{"formula": "SrAl2Te4", "sg": "I422", "case": "same cell size and shape as CaAl2Te4", "xc": "r2SCAN", "calculated Eg (direct) [eV]": 1.968}
{"formula": "Al4N3P", "sg": "P-43m", "case": "+2.25% biaxial strain in the (001) plane", "xc": "N12-SX", "calculated Eg (direct) [eV]": 0.566}
{"formula": "KRhF6", "sg": "R-3", "xc": "mBEEF", "calculated electronic band gap [eV]": 0.00}
{"formula": "lithium indium disulfide", "sg": "I4_1/amd", "xc": "PBEsol", "remark": "without LO-TO splitting", "ω_max(Γ) [cm⁻¹]": 307, "expt.": "LiInS2 (Pna21): highest zone-centre phonon = 400 cm⁻¹ (at room temperature, by infrared reflectivity, on a single crystal)"}
{"formula": "LaYO3", "sg": "P3m1", "case": "-0.75% biaxial strain in the (0001) plane", "xc": "PBEsol", "remark": "without LO-TO splitting", "ω_max(Γ) [cm⁻¹]": 492}
{"formula": "SrLaZn2Sb2", "sg": "P-3m1", "xc": "PBEsol", "lowest zone-center optical phonon frequency (negative if imaginary) [cm⁻¹]": 77.45, "phonon-induced electrical resistivity parallel to the basal plane at 300 K [μΩ-cm]": 60.47, "phonon-limited electrical resistivity ρc at 300 K [μΩ-cm]": 57.63, "electron-phonon coupling parameter": 0.492, "300 K electron mean free path [nm]": 4.027}
{"formula": "Y2ZrAs3", "sg": "I4/mmm", "xc": "r2SCAN", "B0 [GPa]": 95}
{"formula": "InGaAsSb", "sg": "P3m1", "xc": "PET-MAD-S 1.6 (machine-learned potential)", "cell volume per atom [A^3/atom]": 28.8}
{"formula": "YScRuAg", "sg": "P4mm", "xc": "PET-MAD-S 1.6 (machine-learned potential)", "stiffness matrix element C44 [GPa]": 35.69, "Poisson's ratio (Voigt–Reuss–Hill average)": 0.299, "longitudinal acoustic velocity (polycrystalline average) [km s⁻¹]": 4.364, "speed of sound (shear waves, polycrystal) [km s⁻¹]": 2.338, "Debye temperature from elastic wave velocities [K]": 287.0}
{"formula": "Ru3CoNi2", "sg": "Pmmm", "xc": "optPBE-vdW", "density of electronic states g(E) within roughly 0.2 eV on either side of the Fermi level [states/eV per atom]": 1.408, "degree of spin polarisation around EF [%]": -10.01, "highest spin moment of any atom [μB]": 1.002}
{"formula": "Rb2AcYS4", "sg": "P2/m", "xc": "PBEsol+SOC", "remark": "doubtful: it includes the strain energy of another functional's geometry", "ΔHf [eV atom⁻¹]": -1.86}
{"formula": "LiCu2SbS4", "sg": "I-4", "xc": "PBEsol", "GH [GPa]": 23.10, "Hill Young's modulus EH [GPa]": 61.37, "stiffness matrix element C11 [GPa]": 78.93, "stiffness matrix element C12 [GPa]": 51.47, "stiffness matrix element C13 [GPa]": 49.23, "stiffness matrix element C33 [GPa]": 77.99}